{"formula": "Fe2Co5", "sg": "C2/m", "xc": "r2SCAN", "root-mean-square Fermi velocity [10⁵ m/s]": 5.56, "plasma frequency along a [eV]": 6.97, "plasma frequency along b [eV]": 7.24, "plasma frequency along c [eV]": 7.10}
{"formula": "Nd2CuGe3", "sg": "Fmmm", "case": "(012) surface", "xc": "r2SCAN", "work function [eV]": 3.78}
{"formula": "ScMg11Hg", "sg": "C2/m", "xc": "r2SCAN", "energy of formation [eV/atom]": -0.02}
{"formula": "Sr4CaO5", "sg": "R-3m", "xc": "a hybrid's calculation of manganese's light (HSE06 ΔSCF on r2SCAN+U's structure, scaled to measurement)", "energy of Mn²⁺'s emission [eV]": 2.124}
{"formula": "GaAlAsP(11-20) slab", "sg": "R3m", "xc": "r2SCAN", "ionization energy [eV]": 5.52}
{"formula": "IrSbSe4", "sg": "C2/m", "xc": "HSE06", "computed band gap [eV]": 1.22}
{"formula": "PrAsTe", "sg": "Pnma", "xc": "r2SCAN", "bulk modulus [GPa]": 64}
{"formula": "Sr3AlSb3", "sg": "Cmce", "xc": "r2SCAN", "shear modulus [GPa]": 21, "Young's modulus [GPa]": 52}